| compound | space group | method | result | measured |
|---|---|---|---|---|
| monoclinic Ba2 Co1 Mn1 O6 | C2/m | r²SCANh | r2SCANh band gap 2.12 eV; Eg,dir − Eg (r2SCANh) 0.11 eV | - |
| tetragonal Br3 K1 Ni1 | I4/mcm | r²SCAN+rVV10 fit to orders | spin-wave bandwidth (total-energy mapping method) 199 meV; Weiss temperature θ from a fit to spin-configuration energies -878 K; magnon velocity vm by energy-mapping analysis 98.9 km s⁻¹ | - |
| Lu2Os2Rh3B4 | Fmmm | DFT-r2SCAN | formation energy per atom -0.67 eV per atom | - |
| cubic Co2 Sc1 Si1 | Fm-3m | DFT-r2SCAN | volume 12.5 Å³/atom | - |
| rhombohedral C2 K1 O6 Sc1 | R-3 | DFT-HSE06 | formation energy per atom -2.21 eV per atom | - |
| monoclinic Co1 F4 Li1 | P2_1/c | r²SCAN+U | maximum local moment m_max 3.09 Bohr magnetons; saturation magnetic polarisation Js 0.00 T; energy of the lowest non-ferromagnetic order relative to the ferromagnetic state -28 meV per magnetic atom | ordered moment = 3.62 μB (for Co, 2 K, neutron powder diffraction) |
| orthorhombic C2 Ca1 | Cmcm | DFT-HSE06 | calculated band gap Eg 0.00 eV | - |
| orthorhombic Al6 Fe6 Nb1 | Immm | DFT-r2SCAN | formation energy per atom -0.27 eV per atom | - |